Computed values

1. cubic SiC7 (P-43m, No. 215): PBEsol volume 6.8 Å³ per atom
2. tetragonal calcium copper sulfide (CaCuS2) (P4/mmm, No. 123): SevenNet-l3i5 (machine-learned potential) volume 20.1 Å³ per atom
3. tetragonal molybdenum tantalum niobium carbide (MoTaNbC3) (I4mm, No. 107): PBEsol volume 10.7 Å³ per atom
4. AgCuAl2 (P3m1): EAM (force field) (remark: doubtful: it relaxed to a cell whose proportions differ from the given one's by over 8%) volume 15.7 Å³ per atom
5. tetragonal strontium calcium telluride (SrCaTe2) (P4/mmm, No. 123): LDA volume 32.7 Å³ per atom
6. rhombohedral tantalum titanium boride (TaTi2B6) (R-3m, No. 166): PET-OMAD-S (machine-learned potential) volume 8.6 Å³ per atom
7. tetragonal indium gallium aluminum nitride (InGaAl2N4) (P-42m, No. 111): vdW-DF-cx volume 12.0 Å³ per atom
8. zincblende zinc monoselenide, -1.5% (001) biaxial strain: r²SCAN+D3(BJ) volume 22.1 Å³ per atom [measured: unstrained ZnSe (F-43m): volume = 22.76 Å³/atom (diffraction)]